Measurements on MgTe (wurtzite, P63mc) find a formation enthalpy of -209.3 kJ/mol (298 K). When magnesium telluride (space group P4_2/mnm, No. 136) is calculated with r2SCAN+rVV10, the ΔH_f is -0.99 eV/atom.
We ran DFT-r2SCAN on U2FeSi (space group I4/mcm) and found that its calculated density is 12.58 g/cc, its energy above the convex hull of competing phases is 69 meV atom⁻¹, its crystal binding energy relative to isolated atoms is 5.27 eV/atom and its N(E_F) is 1.22 per eV per atom.
We ran DFT-r2SCAN on Os1 Ta1 (space group P4/mmm, No. 123) and found that its ΔH_f is -0.30 eV/atom.
In the lab, CrO(OH) (phase not stated) shows an optical gap of 3.0 eV (n-type inner layer of passive film on Cr, pH 8.5 buffer, photocurrent spectroscopy). When CrO(OH) (space group R3m) is calculated with G₀W₀@HSE06, the minimum direct quasiparticle gap within a single spin channel (G_0W_0, HSE06 starting point) is 5.71 eV, the CBM exchange splitting (G0W0, HSE06 starting point) is 0.00 eV, the E_g (G0W0/HSE06) is 5.64 eV and the splitting between majority- and minority-spin valence band edges in HSE06-based G0W0 is 0.00 eV.
When Rb3Bi2Br9 (orthorhombic, Pnma) is measured, the band gap is 2.62 eV. We ran DFT-HSE06 on Rb3Bi2Br9 (space group P-3m1) and found that its calculated electronic band gap is 3.10 eV.
We ran DFT-r2SCAN on Ba2 F5 I1 Mn1 (space group Immm, No. 71) and found that its ΔH_f is -3.41 eV/atom.
When Cr1 Cu2 (space group Fd-3m, No. 227) is calculated with DFT-PBE, the largest atomic magnetic moment is 3.42 μB, the J_s is 0.00 T, the abs(P(E_F)) is 0.0 % and the energy by which FM order is favored over the best competing order is -304 meV per magnetic atom.
We ran DFT-r2SCAN on Na2 Nb3 O6 (space group P-62m, No. 189) and found that its calculated density is 5.28 g/cc, its energy above the convex hull of competing phases is 29 meV atom⁻¹, its crystal binding energy relative to isolated atoms is 6.05 eV/atom and its N(E_F) is 0.19 per eV per atom.
We ran DFT-HSE06 on Cs3 S5 Sc1 Si1 (space group C2/m, No. 12) and found that its calculated E_g (direct) is 3.41 eV, its calculated density is 2.79 g/cc and its energy above the convex hull of competing phases is 70 meV atom⁻¹.
When Na2ICl3 (space group P63/mmc) is calculated with DFT-r2SCAN, the calculated density is 2.76 g/cc, the energy above the convex hull of competing phases is 29 meV atom⁻¹ and the crystal binding energy relative to isolated atoms is 2.65 eV/atom.
We ran DFT-PBE on barium monoferrite (space group P-31m, No. 162) and found that its net magnetic moment μ is 0.00 Bohr magnetons per atom.
Experimentally, SrCO3 (Pnma) has a volume of 12.84 Å³/atom (diffraction). We ran DFT-PBE on strontianite (strontium carbonate) and found that its average volume per atom is 13.4 Å^3/atom.
When Cr1 F6 Mn1 Rb2 (space group P4/mmm, No. 123) is calculated with r2SCAN+U, the ΔH_f is -2.94 eV/atom.
When Bi2 Cl1 O4 Yb1 (space group P4/mmm, No. 123) is calculated with the Hubbard-I limit (on PBEsol, with multiplets scaled to measurement), the valence-band-to-4f charge-transfer energy is 3.7 eV and the rare-earth valence (Hubbard-I) is 3.
Measurements on SiAs (C2/m) find a density of 3.76 g/cm³. We ran DFT-r2SCAN on silicon arsenide (space group R3m, No. 160) and found that its calculated density is 3.58 g/cc, its energy above the convex hull of competing phases is 16 meV atom⁻¹ and its crystal binding energy relative to isolated atoms is 3.88 eV/atom.
When Ba3 O3 Si1 (space group Cmce, No. 64) is calculated with DFT-r2SCAN, the ε_∞ (r2SCAN) is 7.09.